Simulation summary

compound	space group	theory	ΔHf [eV atom⁻¹]	lab value
LiBa4Ga5Se12	P-421c	r2SCAN+rVV10	-1.44	-
SmS	Fm-3m, #225	MACE-MPA-0 (a learned potential that was trained on PBE), at its own relaxed structure and not DFT's	-2.03	formation enthalpy = -430.9 kJ/mol (298 K)
InPS4	I-4, #82	r2SCAN+rVV10	-0.49	-
Cs2Hg6S7	P42nm	RPBE	-0.28	-
TiCu3LiS4	P-43m, #215	BEEF-vdW	-0.85	-
L21 AlTiCo2	-	B3LYP	-0.65	formation enthalpy = -220 kJ/mol (powder, 298 K, high-temperature direct synthesis calorimetry)
Fe14Y2B	P42/mnm, #136	r2SCAN+D3	-0.09	-
cubic perovskite SrGeO3	-	r²SCAN	-2.44	-
Mo2S3	P21/m, #11	revPBE+D3	-0.83	formation enthalpy = -407.1 kJ/mol (monoclinic, 298 K)
Bi3O4Cl	C2/c, #15	revTPSS	-1.26	-
defect chalcopyrite Ga2CdS4	I-4, #82	GGA-PBEsol	-0.70	-
tolbachite (CuCl2)	C2/m	SCAN	-0.77	formation enthalpy = -220.1 kJ/mol (298 K)
Cs3Sb2I9	P-3m1, #164	PBE+D3	-0.91	-
PtLa	Cmcm, #63	PET-MAD (a learned potential that was trained on r2SCAN), at its own relaxed structure and not DFT's	-1.28	formation enthalpy = -199 kJ/mol (298 K, high temperature calorimetry)
cubic PrH2	-	LDA	-0.75	formation enthalpy = -200 kJ/mol (single crystal, 298 K)
A15 Cr3Si	-	r2SCAN+D4	-0.19	formation enthalpy = -33.7 kcal/mol, or -0.365 eV/atom (cubic)
TaCl4	C2/m	revPBE	-1.29	formation enthalpy = -705 kJ/mol (monoclinic, 298 K)
orthorhombic FeLuO3	Pnma, #62	B3LYP	-2.81	-
BaNiF4	Cmc21	revPBE+D3	-2.75	-
NiPS3	C2/m, #12	r2SCAN+rVV10	-0.43	-
Ta2NiS5	Cmcm	r2SCAN+rVV10	-1.06	-
L12 Al3Sc	Pm-3m, #221	LDA	-0.50	formation enthalpy = -174 kJ/mol, or -0.451 eV/atom (L12 ordered cubic, 300 K)
PbF2	Fm-3m	GGA-PBE	-2.37	formation enthalpy = -161.6 kcal/mol (β, 298 K)
Th3N4	R-3m	r2SCAN, corrected for spin-orbit coupling	-1.84	formation enthalpy = -1315 kJ/mol (298 K)
BIBO (BiB3O6)	-	r2SCAN+rVV10, corrected for spin-orbit coupling	-2.29	-
YbAl2	Fd-3m	vdW-DF3-opt2	-0.44	-
In4Ba5Te4S7	Imm2, #44	HSE06	-1.49	-
ScAu2	I4/mmm	MACE-MPA-0 (a learned potential that was trained on PBE), at its own relaxed structure and not DFT's	-0.82	formation enthalpy = -250.2 kJ/mol (high-temperature direct synthesis calorimetry)
Mo4GaS8	F-43m, #216	r2SCAN+rVV10	-0.94	-
EuO	Fm-3m	rVV10	-3.04	formation enthalpy = -592 kJ/mol (298 K)
Nd2Te3	Pnma, #62	HSEsol	-1.75	Nd2Te3 (phase not stated): formation enthalpy = -190 kcal/mol (298 K)
Cs2CuCl4	Pnma	PBE+D3	-1.50	-